{"compound": "InGaS3", "space_group": "No. 169", "system": "under 3 GPa pressure", "method": "hybrid DFT (HSE06)", "lattice constant a [Å]": 6.598, "lattice constant c [Å]": 17.70, "density [g/cm³]": 4.191, "mean distance to the nearest neighbour [Å]": 2.291, "shortest distance from S to its first shell of neighbours [Å]": 2.239, "longest distance from S to its first shell of neighbours [Å]": 2.689, "experiment": "InGaS3 (P61) at ambient pressure: a = 6.631, c = 17.929 Å (single crystal, 100 K, single-crystal X-ray diffraction)"}
{"compound": "ordered RhAl0.5In0.5", "space_group": "No. 164", "method": "MS2", "remark": "doubtful: it includes the strain energy of another functional's geometry", "formation energy [eV/atom]": -0.76}
{"compound": "C22H14N2O2S", "space_group": "No. 15", "system": "biaxially strained by +1.6% in the (100) plane", "method": "r2SCAN+D4", "remark": "doubtful", "electron effective mass [m_e]": 4.14}
{"compound": "TaNbInSi", "space_group": "No. 164", "method": "DFT (r2SCAN)", "formation energy [eV/atom]": -0.03}
{"compound": "Ba2Ag4InSi3", "space_group": "P-4m2", "method": "PET-OMat-S (machine-learned potential)", "formation energy [eV/atom]": -0.20}
{"compound": "MoPO4", "space_group": "No. 63", "system": "under 15 GPa pressure", "method": "MACE-MPA-0 (machine-learned potential)", "remark": "not the ground state", "volume [Å³/atom]": 11.1}
{"compound": "MgNiGaO4", "space_group": "No. 74", "system": "biaxially strained by -0.5% in the (100) plane", "method": "DFT (r2SCAN)", "lattice constant a [Å]": 5.853, "lattice constant b [Å]": 5.875, "lattice constant c [Å]": 7.983, "density [g/cm³]": 5.244, "mean distance to the nearest neighbour [Å]": 1.890, "shortest distance from Mg to its first shell of neighbours [Å]": 2.021}
{"compound": "ZrCo5", "space_group": "No. 216", "method": "PET-OMat-S (machine-learned potential)", "formation energy [eV/atom]": -0.13}
{"compound": "LaNiRhSn2", "space_group": "No. 129", "method": "PET-OMat-S (machine-learned potential)", "lowest optical phonon at the zone centre (negative if imaginary) [cm⁻¹]": 51.16}
{"compound": "CS2", "space_group": "No. 64", "system": "under 2 GPa pressure", "method": "HSE06+D3", "calculated smallest direct gap [eV]": 3.609}
{"compound": "Ca2CuInO3S", "space_group": "No. 129", "method": "hybrid DFT (HSE06)", "formation energy [eV/atom]": -1.89}
{"compound": "Sc6Cu4AlIn", "space_group": "Cmmm", "method": "DFT (r2SCAN)", "volume [Å³/atom]": 18.4}
{"compound": "AlB2", "space_group": "P6/mmm", "method": "hybrid DFT (HSE06)", "density of states within about 0.2 eV of the Fermi level [states/eV per atom]": 0.107}
{"compound": "Pb4SSe2Te", "space_group": "No. 160", "system": "R3m ordered phase, 10% dissimilar pairs", "method": "r2SCAN+SOC", "remark": "doubtful: it includes the strain energy of another functional's geometry", "energy relative to the R3m order with 20% unlike pairs [meV/atom]": 0.473}
{"compound": "Cs2PtF6", "space_group": "Fm-3m", "method": "DFT (LDA)", "remark": "doubtful", "hole mass (harmonic mean over directions) [m_e]": 6.615}
{"compound": "BaRu2Ga5", "space_group": "No. 71", "system": "(001) biaxial strain, ε∥ = +1%, ε⊥ = 0", "method": "DFT (r2SCAN)", "density of states within about 0.2 eV of the Fermi level [states/eV per atom]": 0.449}
{"compound": "AuNiF6", "space_group": "No. 148", "method": "DFT (r2SCAN)", "lattice constant a [Å]": 4.979, "lattice constant c [Å]": 13.85, "density [g/cm³]": 6.194, "mean distance to the nearest neighbour [Å]": 1.944}
{"compound": "fcc Ga", "method": "RPA@r2SCAN", "energy relative to the Pa-3 structure [meV/atom]": -34.45}
{"compound": "ZrMo3Se2Te6", "space_group": "P3m1", "method": "r2SCAN+rVV10", "volume [Å³/atom]": 25.7}
{"compound": "C11H6ClO3P", "space_group": "No. 2", "system": "under 1.5 GPa pressure", "method": "PBE0", "calculated smallest direct gap [eV]": 4.034}
{"compound": "AgHg2InSe4", "space_group": "Fmm2", "method": "DFT-PBEsol", "volume [Å³/atom]": 28.2}
{"compound": "Fe2Ir4GaAl", "space_group": "No. 123", "method": "hybrid DFT (HSE06)", "calculated band gap [eV]": 0.00}
{"compound": "wurtz-stannite MgCu2SiS4", "method": "hybrid DFT (HSE06)", "calculated smallest direct gap [eV]": 3.101, "experiment": "band gap = 3.2 eV (orthorhombic)"}
{"compound": "NbMo3S8", "space_group": "No. 44", "method": "r2SCAN-L", "calculated band gap [eV]": 0.00}